First-principles data

* MgPb₄SnS₆ (P2/m): GGA-PBE lattice constant a 7.176 Å, unit-cell edge length b 4.133 Å, cell length c 10.18 Å, ρ 6.405 g/cm³, average nearest-neighbor distance 2.841 Å, conventional unit-cell parameter β 90.20 deg
* In₃GaSe₃S (P3m1), under +3% of biaxial strain in the (0001) plane (on the ordered crystal's own axes): PBE+D3(BJ) lattice constant a 4.036 Å, cell length c 16.09 Å
* LuPd₃ (Pm-3m): GGA-PBEsol lattice constant a 4.006 Å, ρ 12.77 g/cm³, average nearest-neighbor distance 2.833 Å, shortest interatomic distance d_min 2.833 Å; vs measured: a = 4.029 Å (diffraction)
* AlB2-type MnB2 (P6/mmm), Fe substituting for Mn, 1 in 8: GGA-PBE lattice constant a 2.990 Å, cell length c 2.965 Å, ⟨d⟩ from the doped site to its 12 NNs 2.274 Å, change in average atomic volume -0.169 %
* ScRuP (P-62m), hafnium on the scandium site (Hf_Sc), 16.7% Hf: GGA-PBE lattice constant a 6.538 Å, cell length c 3.657 Å, ⟨d⟩ from the doped site to its 11 NNs 2.822 Å, change in average atomic volume 0.082 %
* MgO (Fm-3m): GGA-PBEsol lattice constant a 4.218 Å, ρ 3.567 g/cm³, average nearest-neighbor distance 2.109 Å, shortest interatomic distance d_min 2.109 Å; vs measured: a = 4.21 Å (face-centered cubic, single crystal), density = 3570 kg/m³ (323 to 373 K)
* MnFeSe2 (P-4m2): rev-vdW-DF2 lattice constant a 3.543 Å, cell length c 5.769 Å, ρ 6.161 g/cm³, average nearest-neighbor distance 2.373 Å, average interlayer spacing 5.769 Å
* YB6 (Pm-3m): r²SCAN lattice constant a 4.090 Å; vs measured: a = 4.08 Å (CaB6 type)